Simulation summary

tetragonal NiMn<sub>2</sub>CrN (space group No. 115) was studied in r2SCAN meta-GGA, where its computed band gap E<sub>g</sub> equals 0.0 eV.

rhombohedral AmUO<sub>4</sub> (space group No. 166) was studied in HSE06 hybrid DFT, where its computed band gap E<sub>g</sub> equals 2.0 eV.

Within r2SCAN meta-GGA, cubic AlMnTa<sub>6</sub> (space group No. 200) is found to have a computed band gap E<sub>g</sub> of 0.0 eV.

Ba2CaWO6 (space group Fm-3m) was studied in GW (G0W0 from r2SCAN), where its computed band gap E<sub>g</sub> equals 4.8 eV. In experiments on Ba2CaWO6 (I4/m), the optical gap is 3.6 eV (at room temperature, from the onset of optical absorption).

Within HSE06 hybrid DFT, orthorhombic GaInCa<sub>2</sub>S<sub>5</sub> (space group No. 36) is found to have a computed band gap E<sub>g</sub> of 2.9 eV.

orthorhombic UNa<sub>3</sub>Se<sub>4</sub> (space group No. 65) was studied in HSE06 hybrid DFT, where its computed band gap E<sub>g</sub> equals 1.8 eV.

rhombohedral Bi<sub>3</sub>AsTe<sub>6</sub> (space group No. 160) was studied in HSE06 hybrid DFT, where its computed band gap E<sub>g</sub> equals 0.7 eV.

inverse perovskite lithium barium hydride was studied in HSE06 hybrid DFT, where its computed band gap E<sub>g</sub> equals 3.3 eV.